{"compound": "Sc6As5Te", "space_group": "P6_3/mmc, #194", "method": "r2SCAN meta-GGA", "compression modulus [GPa]": 88}
{"compound": "MgCr2Te4", "space_group": "Fd-3m", "method": "r2SCAN meta-GGA", "compression modulus [GPa]": 52}
{"compound": "calcium stannate", "space_group": "Pnma, #62", "method": "r2SCAN meta-GGA", "compression modulus [GPa]": 166, "experimental value": "bulk modulus 163 GPa"}
{"compound": "V4O9", "space_group": "Pnma, #62", "method": "r2SCAN+U", "compression modulus [GPa]": 117}
{"compound": "strontium diazenide", "space_group": "I4/mmm, #139", "method": "r2SCAN+rVV10", "compression modulus [GPa]": 78, "experimental value": "bulk modulus 78 GPa (298 K, synchrotron powder XRD in a diamond-anvil cell)"}
{"compound": "Fe2Pt5", "space_group": "C2/c, #15", "method": "r2SCAN meta-GGA", "compression modulus [GPa]": 231}
{"compound": "CdZn2O3", "space_group": "Imm2, #44", "method": "r2SCAN meta-GGA", "compression modulus [GPa]": 134}
{"compound": "Ag2MgSiSe3S", "space_group": "Pc, #7", "method": "r2SCAN meta-GGA", "compression modulus [GPa]": 53}
{"compound": "Ti4GeN3", "space_group": "P63/mmc", "method": "r2SCAN meta-GGA", "compression modulus [GPa]": 225}
{"compound": "ordered Mg0.8Zn0.2Se", "space_group": "P2_1, #4", "method": "r2SCAN meta-GGA", "compression modulus [GPa]": 52}
{"compound": "Pr2MgGe3", "space_group": "Pnma, #62", "method": "r2SCAN meta-GGA", "compression modulus [GPa]": 67}
{"compound": "Ca3Ga4O9", "space_group": "Cmm2, #35", "method": "r2SCAN+rVV10", "compression modulus [GPa]": 107}